Calculated properties

formula & symmetry & system & functional & remark & result & experiment \\
\hline
cubic MgRh$_2$Ga & Fm$\bar{3}$m & - & r²SCAN & - & bulk modulus 176 GPa & - \\
orthorhombic Ta$_3$Ir$_5$ & Amm2 & - & MS-PBEl & - & density of electronic states g(E) within roughly 0.2 eV on either side of the Fermi level 0.522 states/eV per atom & - \\
tetragonal Ti$_3$Pt$_2$Au & P4/mmm & on the lattice of Sc3Pt2Au & WC & - & magnetic moment 0.31 μ_B/atom & - \\
Mg2HfO4 & Fd-3m & at 12 GPa & HSE06 & - & theoretical smallest valence-to-conduction band gap at the same k-point 6.712 eV & - \\
monoclinic Ag$_3$As$_{11}$ & Cm & +2% biaxial strain in the (001) plane, other dimensions held & HSE06 & doubtful: a label or description may not fit the structure that was computed & mean in-plane stress σ$_∥$ (positive = tensile) 1.597 GPa & - \\
cubic NbNiSn & F$\bar{4}$3m & at 3 GPa & r²SCAN & - & cell volume per atom 17.4 Å³ per atom & - \\
orthorhombic InS & Pnnm & +1% biaxial strain in the (001) plane & r2SCAN+D3(BJ) & - & lowest zone-centre optic mode frequency (negative when imaginary) 43.02 cm⁻¹; mean clamped-ion dielectric constant 8.269; n$_∞$ (orientational average) 2.876 & - \\
orthorhombic MoCu$_3$ & Pmmn & - & HSE06 & - & density of electronic states g(E) within roughly 0.2 eV on either side of the Fermi level 0.509 states/eV per atom & - \\
TiSe2 & R3m & - & r2SCAN+D3(BJ) & - & density of electronic states g(E) within roughly 0.2 eV on either side of the Fermi level 0.506 states/eV per atom; average Fermi velocity 1.374 10⁵ m/s & - \\
monoclinic YScAl$_2$N$_4$ & P2/m & +2.4% biaxial strain in the (001) plane & mBEEF & - & theoretical electronic band gap 1.17 eV & - \\
AgInCl4 & I-4 & - & HSE06 & doubtful: it relaxed to a cell whose proportions differ from the given one's by over 8% & lowest zone-centre optic mode frequency (negative when imaginary) 28.05 cm⁻¹ & - \\
tetragonal RbF$_2$ & I4/mmm & - & HSE06 & - & density of electronic states g(E) within roughly 0.2 eV on either side of the Fermi level 1.256 states/eV per atom; average Fermi velocity 1.385 10⁵ m/s & - \\
GdCuO2 & R-3m & - & PBEsol & - & maximum local spin moment 6.843 μ_B & - \\
monoclinic Hg$_8$S$_6$TeSe & Pm & - & SOGGA & - & cell volume per atom 26.6 Å³ per atom & - \\
CaPbSe2 & P4/mmm & - & PBEsol & - & heat of formation -1.29 eV per atom & - \\
tetragonal LuSi$_2$TaO$_8$ & I$\bar{4}$m2 & - & SG4 & - & electron band mass 1.82 m_e & - \\
triclinic Pd$_3$Nb$_2$O$_8$ & P$\bar{1}$ & - & SevenNet-l3i5 (machine-learned potential) & - & cell volume per atom 13.7 Å³ per atom & - \\
monoclinic K$_2$LiScI$_3$Br$_3$ & Cm & - & r²SCAN & doubtful & directional harmonic mean hole mass ⟨1/m$_h$*⟩⁻¹ 1.324 m_e & - \\
L12 Fe$_3$Pt & - & -1.5% biaxial strain in the (111) plane & r²SCAN & without LO-TO splitting & highest phonon wavenumber at q = 0 (without LO–TO splitting) 284 cm⁻¹ & - \\
Be3ZnSeTe3 & Pm & +2% biaxial strain in the (100) plane, other dimensions held & r²SCAN & without LO-TO splitting & highest phonon wavenumber at q = 0 (without LO–TO splitting) 497 cm⁻¹ & - \\
rhombohedral LaYBi$_2$ & R$\bar{3}$m & -0.5% biaxial strain in the (10-10) plane & MACE-MPA-0 (machine-learned potential) & - & ΔE vs. the undeformed cell 0.465 meV per atom; mean in-plane stress σ$_∥$ (positive = tensile) -0.432 GPa & - \\
tetragonal Cs$_2$BiOF$_5$ & I4mm & - & PBEsol & - & lowest zone-centre optic mode frequency (negative when imaginary) 20.13 cm⁻¹; mean clamped-ion dielectric constant 2.330; n$_∞$ (orientational average) 1.526; extraordinary minus ordinary refractive index 0.031 & - \\
Ta5NbC4 & P4/m & - & r²SCAN & - & density of electronic states g(E) within roughly 0.4 eV on either side of the Fermi level 0.395 states/eV per atom; highest phonon frequency at q = 0 for the cell used in the calculation 561.6 cm⁻¹; ΔE$_{mix}$ vs. P4/mbm Nb$_3$C$_2$ and P4/mbm Ta$_3$C$_2$ 0.280 meV per atom & - \\
orthorhombic Y$_2$Fe$_4$SiGe$_3$ & Amm2 & - & PBEsol & - & D$_{calc}$ 7.064 g cm⁻³; mean nearest-neighbor separation 2.418 Å; a 5.578 Å; length of lattice vector b 5.576 Å; mean separation ⟨d⟩ between germanium and its 5 closest neighbors 2.361 Å; mean separation ⟨d⟩ between silicon and its 5 closest neighbors 2.296 Å & - \\
Ag2MgZnAs2 & P-4m2 & - & HSE12s & - & theoretical electronic band gap 0.00 eV & - \\
monoclinic SnI$_2$ & C2/m & - & r2SCAN+rVV10 & - & a 14.23 Å; length of lattice vector b 4.447 Å; unit-cell parameter c 10.92 Å; D$_{calc}$ 5.376 g cm⁻³; mean nearest-neighbor separation 3.095 Å; conventional-cell β 92.15 ° & a = 14.17, b = 4.535 Å (X-ray diffraction, on the paper's own axes), density = 5.21 g/cm³ (monoclinic) \\
tetragonal Mg$_2$SiGeAs$_4$ & I$\bar{4}$ & - & MACE-MPA-0 (machine-learned potential) & - & shear sound speed (polycrystalline) 2.425 km/s; Debye temperature from elastic constants 278.1 K & - \\
hexagonal CeSeH & P6$_3$/mmc & - & HSE06 & doubtful: it includes the strain energy of another functional's geometry & heat of formation -1.85 eV per atom & - \\
LiICl2 & P63/mmc & - & PBEsol & doubtful & static ε$_r$ 12.4 & - \\
tetragonal TiNb$_2$Ni$_2$Ru & I4/mmm & - & BEEF-vdW & doubtful: the cell and its end members may not have kept one structure & ΔE$_{mix}$ vs. P4/mmm TiNb$_2$Ru$_3$ and P4/mmm TiNb$_2$Ni$_3$ -10.27 meV per atom & - \\
D03 Fe$_3$Ge & - & +2.4% uniaxial strain along [111] & r²SCAN & - & density of electronic states g(E) within roughly 0.2 eV on either side of the Fermi level 0.818 states/eV per atom; average Fermi velocity 3.415 10⁵ m/s; spin polarization near the Fermi level -53.71 %; maximum local spin moment 2.721 μ_B; ΔE vs. the undeformed cell 4.471 meV per atom; axial stress under uniaxial loading (tensile positive) 4.896 GPa & unstrained Fe3Ge (Pm-3m): ordered moment = 2.2 μB (for Fe, by magnetisation measurements) \\
monoclinic RbNaZnS$_2$ & C2/c & +5.4% shear strain between [010] and [100] & LDA & - & ΔE vs. the undeformed cell 3.309 meV per atom; shear component of the stress tensor 0.806 GPa & - \\